Calculations on CaPb₄Se₃Te₂ (space group #8) with GLLB-SC yield a computed minimum direct band gap of 1.812 eV.

With r²SCAN+D3(BJ), we obtain for 21H-SiC (space group P3m1) a computed minimum direct band gap of 3.133 eV. As measured, SiC (3C, F-43m) has a smallest direct gap of 6.0 eV (298 K).

Calculations on ordered BBr₁.₅I₁.₅ (space group #6) with DD-RSH-CAM yield a computed minimum direct band gap of 5.942 eV.

Calculations on BrCN (space group #160) (on the lattice of CIN) with HSE06+D3 yield a computed minimum direct band gap of 6.941 eV, a GH of 2.08 GPa, a VRH Young's modulus of 4.84 GPa, a C11 of 2.42 GPa, a C12 of 0.30 GPa and a C13 of -0.76 GPa.

With rVV10, we obtain for C₂₂H₃₂O₄ (space group #2) a computed minimum direct band gap of 2.692 eV.

With DFT-HSE06, we obtain for O₁₆SeSr₂TeV₄ (space group #12) (+1.5% uniaxial strain along [100], other dimensions held) a computed minimum direct band gap of 2.550 eV.

With DFT-HSE06, we obtain for AlAs₃GaIn₃P₂ (space group #6) (-0.8% uniaxial strain along [001]) a computed minimum direct band gap of 1.073 eV, an elastic strain energy of 0.580 meV atom⁻¹ and a σ_uniaxial (tensile > 0) of -0.167 GPa.

With GW (G0W0 from HSE06), we obtain for monoclinic Ba₂BiO₆Ta (+1.5% uniaxial strain along [001], other dimensions held) a computed minimum direct band gap of 3.819 eV and a median photon energy hν for optical transitions of 8.181 eV. When Ba2BiO6Ta (R-3) is measured, the band gap is 3.2 eV (film, 40 nm, optical absorption).

With HSE06+D3, we obtain for HfSn4Se10 (space group P-3m1) (-3% uniaxial strain along [1-100]) a computed minimum direct band gap of 1.624 eV, an elastic strain energy of 7.726 meV atom⁻¹ and a σ_uniaxial (tensile > 0) of -3.264 GPa.

Calculations on NiPtO4 (space group P-3m1) (-1% uniaxial strain along [0001]) with DFT-HSE06 yield a computed minimum direct band gap of 1.581 eV and a reciprocal of the direction-averaged inverse hole effective mass of 2.112 m_0.

Calculations on Ge₃O₈Sn₂ (space group #12) (on the lattice of Zn2Ge3O8) with DFT-HSE06 yield a computed minimum direct band gap of 2.851 eV.

Calculations on yttrium oxide chloride (space group #59) with HSE06+D3 yield a computed minimum direct band gap of 6.609 eV and a reciprocal of the direction-averaged inverse hole effective mass of 1.759 m_0.

With DFT-r2SCAN, we obtain for Cs2PdF3Br (space group Amm2) a computed minimum direct band gap of 1.925 eV.

With DFT-HSE06, we obtain for Hg₃Mg₂SSe₄ (space group #160) a computed minimum direct band gap of 0.770 eV.

Calculations on AsBiPbS₅ (space group #2) with DFT-HSE06 yield a computed minimum direct band gap of 2.436 eV, a GH of 14.49 GPa, a VRH Young's modulus of 33.83 GPa, a ν (Hill average) of 0.168, a longitudinal wave velocity of the polycrystalline aggregate of 2.673 km/s and a speed of sound (shear waves, polycrystal) of 1.690 km/s.

With HSEsol, we obtain for HfPtS₃Te (space group #156) a computed minimum direct band gap of 1.542 eV.

Calculations on N₆Zn (space group #5) (at 2 GPa) with TPSSh yield a computed minimum direct band gap of 4.199 eV and a median photon energy hν for optical transitions of 6.791 eV.

With PBE0, we obtain for CsBrF6 (space group R-3m) a computed minimum direct band gap of 6.007 eV.

Calculations on Br₈C₁₂N₄S₂ (space group #12) (on the lattice of C12Cl8N4S2) with HISS+SOC (remark: doubtful: the gap is so narrow that the bands may be crossed or inverted) yield a computed minimum direct band gap of 0.055 eV.

Calculations on AlB₂N₃ (space group #12) with r²SCAN+rVV10 yield a computed minimum direct band gap of 3.415 eV.

Calculations on Cd₃HgS₃Te (space group #156) (on the lattice of HgMg3S3Te) with DFT-HSE06 yield a computed minimum direct band gap of 0.324 eV.

With DFT-HSE06, we obtain for CdPb₃Te₄ (space group #166) (+1.2% biaxial strain in the (0001) plane) a computed minimum direct band gap of 1.166 eV, a reciprocal of the direction-averaged inverse hole effective mass of 0.244 m_0, an elastic strain energy of 1.828 meV atom⁻¹ and an average in-plane stress (tensile positive) of 0.746 GPa.

With optB88-vdW, we obtain for Sc2TaNbO8 (space group P2) (on the lattice of Lu2TaNbO8) a computed minimum direct band gap of 3.346 eV.

With DFT-HSE06, we obtain for Ba₃Ge₂O₆Sr (space group #164) (+2% biaxial strain in the (10-10) plane) a computed minimum direct band gap of 2.990 eV, a reciprocal of the direction-averaged inverse hole effective mass of 0.918 m_0, an elastic strain energy of 3.833 meV atom⁻¹ and an average in-plane stress (tensile positive) of 1.817 GPa.